Calculated properties

[DFT (LDA)] YGa2 [P6/mmm], compare: elements: LDA equilibrium volume = 19.52 A^3/atom, E_f (LDA) = -0.749 eV/atom; vs lab value: volume 21.10 Å³/atom (diffraction), formation enthalpy -204.3 kJ/mol (powder, high-temperature direct synthesis calorimetry)
[DFT (LDA)] VPt₈ [I4/mmm, No. 139], compare: elements: LDA equilibrium volume = 14.44 A^3/atom, E_f (LDA) = -0.288 eV/atom, LDA max. site moment = 0.00 μB